Calculated properties

With r2SCAN meta-GGA, we obtain for Fe6BP in P21/m, No. 11 an atomic volume of 11 Å^3/atom.
With r2SCAN+rVV10, we obtain for cobalt niobium oxide (CoNbO4) in I41md, No. 109 an atomic volume of 10 Å^3/atom. In the lab, CoNbO4 (C2/m) shows a volume of 11.76 Å³/atom (diffraction).
With HSE06 hybrid DFT, we obtain for ScGaO3 in C2/m an atomic volume of 12 Å^3/atom.
Calculations on scandium zirconium silicide (Sc3Zr2Si3) in P63/mcm, No. 193 with r2SCAN meta-GGA yield an atomic volume of 20 Å^3/atom.